Calculated properties

Crystal & Space group & Functional & Remark & Formation energy from the elements [eV per atom] & experiment \\
\hline
Ba2LaNbO6 & C2/m & MACE-MPA-0 (machine-learned potential) & - & -3.13 & - \\
WMoP2Cl2 & P-6m2 & LDA & doubtful: it includes the strain energy of another functional's geometry & -0.30 & - \\
Cd$_8$S$_2$Se$_3$Te$_3$ & Pm & LDA & doubtful: it includes the strain energy of another functional's geometry & -0.43 & - \\
Al$_8$NAs$_4$Sb$_3$ & P3m1 & LDA & - & -0.30 & - \\
PdFeCo3Ni3 & P4mm & LDA & doubtful: it includes the strain energy of another functional's geometry & 0.09 & - \\
PbSbO$_3$ & Fm-3m & PBE & doubtful: it includes the strain energy of another functional's geometry & -1.11 & - \\
TaSn$_3$S$_7$Se & P3m1 & rev-vdW-DF2 & - & -0.61 & - \\
TlGa$_3$AlP$_5$ & R3m & r2SCAN & - & -0.39 & - \\
In$_4$GaAlN$_6$ & P3m1 & PET-MAD-S 1.6 (machine-learned potential) & - & -0.38 & - \\
Mg$_2$SnZn$_2$O$_5$ & R3m & PW91 & - & -1.80 & - \\
yttrium scandate (YScO$_3$) & R32 & WC & doubtful: it includes the strain energy of another functional's geometry & -3.60 & - \\
CoNiCu2 & P4mm & r2SCAN & doubtful: it includes the strain energy of another functional's geometry & 0.07 & - \\
RuPdGe$_2$ & Pmc2$_1$ & optB88-vdW & - & -0.32 & - \\
CaF2-type platinum dialuminide & - & r2SCAN & - & -0.98 & formation enthalpy -252 kJ/mol, or -0.8706 eV/atom (quoted from the de Boer and Pretorius compilations) \\
CuMn3O2F6 & P21/c & PBE+U & - & -2.35 & - \\
GaPb$_2$BiO$_6$ & Fm-3m & SevenNet-l3i5 (machine-learned potential) & - & -1.09 & - \\